Simulation summary

Q: What does GGA-PBE give for L10 NiPt (space group P4/mmm) (spins ferromagnetic)?
A: The density of states within about 0.4 eV of the Fermi level is 1.452 states/eV per atom, the spin polarisation near the Fermi level is -46.04 % and the largest spin moment on one atom is 0.794 μB.
When Ni0.5Pt0.5 (alloy, Fm-3m) is measured, the ordered moment is 0.28 μB (for Ni, magnetic diffuse neutron scattering).

Q: What does r²SCAN give for Mo3Si5C8 (space group P3m1) (+0.75% biaxial strain in the (0001) plane)?
A: The density of states within about 0.4 eV of the Fermi level is 0.384 states/eV per atom, the energy relative to the unstrained cell is 1.713 meV/atom and the mean in-plane stress, positive in tension is 3.518 GPa.

Q: What does r²SCAN give for AuCuSn2 (space group R3) (-1% biaxial strain in the (0001) plane)?
A: The density of states within about 0.4 eV of the Fermi level is 0.326 states/eV per atom, the energy relative to the unstrained cell is 2.560 meV/atom and the mean in-plane stress, positive in tension is -1.754 GPa.

Q: What does WC give for GaB5P3As3 (space group P3m1) (+1.5% uniaxial strain along [0001], other dimensions held)?
A: The density of states within about 0.4 eV of the Fermi level is 0.185 states/eV per atom.

Q: What does r²SCAN give for La2CoIn8 (space group P4/mmm)?
A: The density of states within about 0.4 eV of the Fermi level is 0.449 states/eV per atom.

Task: estimate the GGA-PBE result for B2 MnNi (space group Pm-3m) (+2.4% biaxial strain in the (110) plane, other dimensions held) (remark: not the ground state).
Answer: density of states within about 0.4 eV of the Fermi level 0.851 states/eV per atom, largest spin moment on one atom 3.425 μB, energy relative to the unstrained cell 13.18 meV/atom and mean in-plane stress, positive in tension 7.151 GPa

Q: What does PBE+D3(BJ) give for ordered NbReSe3.5Te0.5 (space group Pm) (+3% biaxial strain in the (001) plane, other dimensions held)?
A: The density of states within about 0.4 eV of the Fermi level is 0.595 states/eV per atom, the energy relative to the unstrained cell is 21.23 meV/atom and the mean in-plane stress, positive in tension is 5.148 GPa.

Task: estimate the LAK result for Pt2HgS3 (space group P-3m1) (on the lattice of Pt2HgSe3).
Answer: density of states within about 0.4 eV of the Fermi level 0.207 states/eV per atom